Simulation summary

HSE predicts that Mg2Zn5S7 [R3m] has a calculated band gap of 3.44 eV. r²SCAN gives CrWN2 [R3m] (spins up-up-down) (remark: doubtful: it includes the strain energy of another functional's geometry) an energy relative to the parallel start of -215.5 meV per Cr atom. r²SCAN predicts that TlInF6 [R-3] (using the TlGaF6 cell parameters) (remark: doubtful) has a hole mass (harmonic mean over directions) of 1.917 m_e. r²SCAN predicts that WB2 [R-3m] has a calculated band gap of 0.00 eV. In experiments on WB2 (P63/mmc), the band gap is 0 eV (metallic, no gap). HSE gives FeCoSi [Pnma] (at a pressure of 5 GPa) (remark: doubtful: the run may have ended in a false, metastable or unconverged electronic or spin state) a density of states within about 0.4 eV of the Fermi level of 0.355 states/eV per atom, a spin polarisation near the Fermi level of -38.47 % and a largest spin moment on one atom of 2.756 μB. HSE predicts that BeZnSi2As4 [C2] has an energy relative to the I-4 order of -0.110 meV/atom. HSE gives Si5Ge6C [P3m1] a calculated band gap of 0.00 eV. r2SCAN+SOC gives PuTl3 [Pm-3m] a density of states within about 0.4 eV of the Fermi level of 1.150 states/eV per atom, a largest spin moment on one atom of 5.360 μB and a largest orbital moment on one atom, in size of 2.027 μB. BEEF-vdW gives Y2Cu2Al [Cmmm] a density of states within about 0.2 eV of the Fermi level of 0.746 states/eV per atom. HSE06+D3(BJ) predicts that C14H4Br6N4 [P-1] has a formation energy of 0.06 eV/atom. GGA-PBEsol predicts that Ba2AuO2Br [R-3m] (remark: without LO-TO splitting) has a highest zone-center phonon frequency of 584 cm-1. GGA-PBEsol gives Mg2Zn2SiGeO8 [Cm] (at a pressure of 16 GPa) a volume of 9.8 Å³/atom. SCAN gives Ca2PI [P3m1] (remark: doubtful) a hole mass (harmonic mean over directions) of 1.221 m_e. r²SCAN predicts that Cu2GaAlS4 [I-4] (ε_[110] = +1.5%, uniaxial) has a volume of 18.6 Å³/atom. r²SCAN predicts that ScSnN2 [P4/mmm] has a volume of 12.7 Å³/atom. HSE12s+SOC predicts that Al3Sb2Se [Immm] has a volume of 21.9 Å³/atom.